Calculated properties

Formula & Symmetry & System & Theory & Remark & Result & observed \\
\hline
(1 0 0)-oriented VFePtPd surface & No. 119 & 3.8 Å film & HSE12s & - & total magnetic moment per atom 1.7 μB/atom & - \\
Sb2SeTe2 & C2/m & - & r2SCAN+D3(BJ) & - & volume 31 Å^3/atom & Sb2SeTe2 (R-3m): volume 30.32 Å³/atom (302 K, diffraction) \\
ordered Hf₀.₅Ti₀.₅Te₂ & No. 10 & substitutional In on the Hf site (In_Hf), 1 in 4 & rVV10 & - & D(E) averaged from about 0.4 eV below to about 0.4 eV above EF 0.473 states/eV per atom & - \\
Li₂HgBr₄ & No. 111 & substitutional In on the Hg site (In_Hg), 1 in 4 & r²SCAN & - & total spin magnetic moment of the cell 1 μB; highest spin magnetic moment among all atomic sites 0.311 μB & - \\
ordered Cd₀.₄Hg₀.₆Se₀.₄Te₀.₂S₀.₄ & No. 6 & - & r²SCAN & - & ΔHf -0.4 eV per atom & - \\
Rh₃Ni & No. 139 & - & HISS & - & D(E) averaged from about 0.4 eV below to about 0.4 eV above EF 0.593 states/eV per atom; spin polarization around the Fermi energy -16.13 %; highest spin magnetic moment among all atomic sites 1.150 μB & - \\
ordered Mo₀.₅W₀.₅Pt₂Si₃ & No. 6 & - & revTPSS & - & D(E) averaged from about 0.4 eV below to about 0.4 eV above EF 0.215 states/eV per atom & - \\
Cd₇Se₅Te₂ & No. 119 & neutral Cd on the Te site (Cd_Te), 28-atom cell & GGA-PBEsol & doubtful: the moment doesn't fit the electron count, so bands are partly filled on this k-mesh & total spin magnetic moment of the cell 0.531 μB; highest spin magnetic moment among all atomic sites 0.057 μB & - \\
Zr₂TiGe₂ & No. 127 & - & LDA & - & D(E) averaged from about 0.4 eV below to about 0.4 eV above EF 0.864 states/eV per atom & - \\
Mn2CrGeS6 & R3 & neutral Cu interstitial, 30-atom cell, from the pure elements & MACE-MPA-0 (machine-learned potential) & - & defect formation energy 0.3 eV & - \\
Ba2BiTaO6 & R-3 & Ge substituting for Ta, 1 in 4 & GGA-PBEsol & - & substitution energy E_sub 5.8 eV & - \\
Nb2VMo & Fm-3m & neutral Nb-on-Mo antisite, 32-atom cell & r2SCAN+rVV10 & - & D(E) averaged from about 0.4 eV below to about 0.4 eV above EF 1.234 states/eV per atom & - \\